According to HSE06, the Hf_Ti defect (site 2 of 2) in Th2S3-type Ti2O3 (6.25% Hf-doped) has a theoretical widest gap near the Fermi level of 0.767 eV and a theoretical gap between filled and empty levels of 0.767 eV. As measured, undoped Ti2O3 (corundum, R-3c) has a band gap of 0.1 eV (earlier experiment).

According to HISS, the Ga_In defect in BaCu2InS4 in I-42m, No. 121 (1/4 substitution) has a density of states within about 0.4 eV of the Fermi level of 0.282 states/eV per atom.

At the LDA level, the Rh_Zn defect in cubic ZnS (3.7% Rh-doped) shows a net spin moment of the cell of 3 μB and a largest spin moment on one atom of 1.732 μB.

According to r²SCAN+SOC, the (010) surface of HfZr2N in Immm (6.6 Å film) has a theoretical band gap of 0.0 eV.

According to HSEsol, the (11-20) surface of In3Al2P3Sb2 in R3m (8.4 Å film) has an ionization potential of 5.4 eV.

According to r2SCAN, Fe3Co2Ni5 in P3m1, No. 156 has a density of states within about 0.4 eV of the Fermi level of 0.926 states/eV per atom, a spin polarisation near the Fermi level of -71.33 % and a largest spin moment on one atom of 2.772 μB.

At the PBEsol level, Ta2Nb3Ru in Cmmm, No. 65 shows a density of states within about 0.4 eV of the Fermi level of 0.750 states/eV per atom.

At the HSE06 level, the (010) surface of Zr2NiS4 in Cm (3.6 Å film) shows a theoretical band gap of 1.6 eV.

At the HISS+SOC level, the Mn_Ta defect in TaSi2 in P3112, No. 151 (1/9 substitution) shows a density of states within about 0.4 eV of the Fermi level of 0.200 states/eV per atom.

At the BEEF-vdW level, the Ag_Rh defect in Ca2RhPdSn4 in Amm2, No. 38 (1/4 substitution) (remark: doubtful: it includes the strain energy of another functional's geometry) shows a substitution energy of 1.2 eV.

At the MS1 level, CdZn2S3 in Cmc21, No. 36 shows a formation energy of -0.7 eV per atom.

According to r2SCAN, Pt2Ni3 in Pm, No. 6 has a mean distance from Pt to its 12 nearest neighbours of 2.667 Å.

According to r2SCAN, Zr3Ti3V4Si6 in Amm2, No. 38 has a lattice constant a of 5.044 Å, a lattice constant b of 13.00 Å and a lattice constant c of 7.495 Å.

At the HSE06 level, the YScInN3(010) surface in Pmmn, No. 59 (11.8 Å thick) shows a theoretical smallest direct gap of 2.461 eV.

At the PBEsol level, the Pb_In defect (site 1 of 8) in ordered InP0.75Sb0.25 in P1, No. 1 (1/16 substitution) (remark: doubtful: the moment doesn't fit the electron count, so bands are partly filled on this k-mesh) shows a net spin moment of the cell of 0.630 μB and a largest spin moment on one atom of 0.091 μB.

At the r²SCAN+D3(BJ) level, a sheet of Bi3Te4 in R-3m, No. 166 (2-layer slab) (remark: doubtful) shows a density of states within about 0.2 eV of the Fermi level of 0.406 states/eV per atom.